Q: What does GGA-PBE give for trigonal zinc silicon nitride (space group P3m1)?
A: The volume is 10.8 Å³/atom.

Task: estimate the PET-OMAD-S (machine-learned potential) result for cubic ordered Sn0.5Ge0.5 (space group F-43m).
Answer: volume 28.5 Å³/atom

Q: What does SevenNet-0 (machine-learned potential) give for Nb2AlC MAX phase?
A: The volume is 14.8 Å³/atom.

Q: What does PBE+D3(BJ) give for monoclinic ordered In0.5Al0.5Se0.5Te0.5 (space group Pm)?
A: The volume is 29.5 Å³/atom.

Q: What does GGA-PBEsol give for ScInGa2O6 (space group R3)?
A: The volume is 11.0 Å³/atom.

Q: What does PET-MAD-S 1.6 (machine-learned potential) give for rhombohedral ordered Ga0.6Al0.4As0.8Sb0.2 (space group R3m)?
A: The volume is 24.1 Å³/atom.

Q: What does SevenNet-l3i5 (machine-learned potential) give for cubic calcium sulfate (space group F-43m)?
A: The volume is 25.7 Å³/atom.
Measurements on CaSO4 (Cmcm) find a volume of 12.73 Å³/atom (diffraction).

Task: estimate the GGA-PBEsol result for triclinic ordered RbAuI0.5Br2.5 (space group P1).
Answer: volume 33.5 Å³/atom

Q: What does GGA-PBE give for SrPbTiSnO6 (space group R3m)?
A: The volume is 13.2 Å³/atom.

Task: estimate the PET-MAD-S 1.6+D3(BJ) (machine-learned potential) result for Al2PSb (space group Cm).
Answer: volume 24.4 Å³/atom

Task: estimate the PET-OMAD-S (machine-learned potential) result for baddeleyite titanium dioxide.
Answer: volume 9.5 Å³/atom
In the lab, it shows a volume of 8.68 Å³/atom (diffraction).

Q: What does GGA-PBEsol give for orthorhombic TiTa (space group Cmmm)?
A: The volume is 17.0 Å³/atom.

Task: estimate the PET-OMat-S (machine-learned potential) result for cubic CaCd3 (space group Pm-3m).
Answer: volume 25.7 Å³/atom

Q: What does PBE+D3(BJ) give for rhombohedral ordered AlTe0.5Se0.5 (space group R3m)?
A: The volume is 27.4 Å³/atom.

Q: What does MACE-MPA-0 (machine-learned potential) give for SnGeSi10 (space group Pm)?
A: The volume is 21.8 Å³/atom.

Q: What does PET-OMat-S (machine-learned potential) give for tetragonal HfZrCrN3 (space group I4mm)?
A: The volume is 11.1 Å³/atom.

Q: What does r²SCAN give for monoclinic ordered Ge0.75Si0.25 (space group C2/m)?
A: The volume is 22.1 Å³/atom.

Q: What does MACE-MPA-0+D3(BJ) (machine-learned potential) give for monoclinic SnPt2S3Se3 (space group Cm)?
A: The volume is 21.4 Å³/atom.

Task: estimate the r²SCAN result for zinc-blende SiGe (space group F-43m).
Answer: volume 21.5 Å³/atom

Task: estimate the GGA-PBE result for triclinic ordered InGa0.5Al1.5PN2 (space group P1).
Answer: volume 15.2 Å³/atom

Q: What does PET-OMAD-S (machine-learned potential) give for orthorhombic CsKPdBr4 (space group Pmmm)?
A: The volume is 37.0 Å³/atom.

Q: What does GGA-PBEsol give for orthorhombic IrNiGe2 (space group Pmn21)?
A: The volume is 14.4 Å³/atom.

Q: What does EAM (force field) give for delta-Al3Ni2?
A: The volume is 15.7 Å³/atom.

Q: What does Stillinger-Weber (force field) give for trigonal Cd2HgS2Se (space group P3m1)?
A: The volume is 25.8 Å³/atom.

Q: What does vdW-DF give for orthorhombic lithium orthogermanate (space group Cmcm)?
A: The volume is 10.5 Å³/atom.
Experimentally, it has a volume of 9.60 Å³/atom (diffraction).

Task: estimate the PET-OMAD-S (machine-learned potential) result for K10Au2AsP3 (space group P3m1).
Answer: volume 32.1 Å³/atom

Q: What does r²SCAN give for monoclinic ordered Ga0.5Al0.5As (space group Cm)?
A: The volume is 22.8 Å³/atom.

Q: What does r²SCAN+D3(BJ) give for monoclinic TiSnSe2Te2 (space group Pm)?
A: The volume is 27.5 Å³/atom.

Task: estimate the PBE+D3(BJ) result for Hf3ZrTe3S2Se3 (space group Cm).
Answer: volume 25.5 Å³/atom

Q: What does LAK give for zinc-blende GaN (space group F-43m)?
A: The volume is 11.9 Å³/atom.
When GaN (P63mc) is measured, the volume is 11.52 Å³/atom (diffraction).

Task: estimate the SevenNet-0 (machine-learned potential) result for monoclinic yttrium tantalate (space group C2/m).
Answer: volume 15.6 Å³/atom
As measured, YTaO4 (P2/c) has a volume of 12.21 Å³/atom (diffraction).

Q: What does SevenNet-0+D3(BJ) (machine-learned potential) give for tetragonal magnesium germanium arsenide (space group I-42d)?
A: The volume is 24.5 Å³/atom.